DFT results

Calculations on GaInY2O6 (space group R3) (under 12 GPa) with PET-OMAD-S (machine-learned potential) yield an average volume per atom of 11.9 Å3/atom.

Calculations on hexagonal-diamond Ge (space group P63/mmc) with AM05 yield an average volume per atom of 23.2 Å3/atom. In experiments on Ge (Fd-3m), the volume is 22.63 Å³/atom (diffraction).

With Tersoff (force field), we obtain for 19H-SiC (+1.5% [0001] uniaxial strain) an average volume per atom of 10.2 Å3/atom. In experiments on unstrained SiC (P3m1), the volume is 10.34 Å³/atom (diffraction).

Calculations on Co3Ru3Nb2 (space group P-4m2) (+1% [100] uniaxial strain) with PET-OMat-S (machine-learned potential) yield an average volume per atom of 13.6 Å3/atom.

Calculations on AgInBr2 (space group R3m) with PBEsol yield an average volume per atom of 35.3 Å3/atom.

Calculations on HfZrSiO6 (space group P2) (+3% [010] uniaxial strain) with CHGNet 0.3.0+D3(BJ) (machine-learned potential) yield an average volume per atom of 20.8 Å3/atom.

Calculations on AlMg (space group Imma) with PBE yield an average volume per atom of 19.4 Å3/atom.

With rigid-ion Morse (force field), we obtain for SnTiBa2O6 (space group Pmm2) (under 3 GPa) (remark: doubtful) an average volume per atom of 13.2 Å3/atom.

Calculations on In4PAs3 (space group Pmm2) (+3.6% biaxial strain in the (001) plane) with PET-OMat-S (machine-learned potential) yield an average volume per atom of 29.7 Å3/atom.

Calculations on VTa3Se10 (space group Pm) (under 5 GPa) with PBEsol yield an average volume per atom of 24.0 Å3/atom.

Calculations on cubic CdF2 ((111) in-plane biaxial strain of +2.4%) with PET-OMat-S+D3(BJ) (machine-learned potential) yield an average volume per atom of 13.7 Å3/atom. Experimentally, unstrained CdF2 (Fm-3m) has a volume of 13.03 Å³/atom (diffraction).

With SCAN, we obtain for GaPdLi2 (space group F-43m) an average volume per atom of 13.6 Å3/atom.

Calculations on HgKH2S2 (space group P-4m2) (under 8 GPa) with PET-OMat-S (machine-learned potential) yield an average volume per atom of 16.6 Å3/atom.

With r2SCAN+D3(BJ), we obtain for Mo3WS2Se6 (space group Cm) ((100) in-plane biaxial strain of -4.5%) an average volume per atom of 18.5 Å3/atom.

Calculations on Sn4Pb2Se3Te3 (space group P2/m) ((001) in-plane biaxial strain of -3.6%) with LAK yield an average volume per atom of 31.5 Å3/atom.

With LDA, we obtain for TiHf2TaO8 (space group Pmmm) an average volume per atom of 11.5 Å3/atom.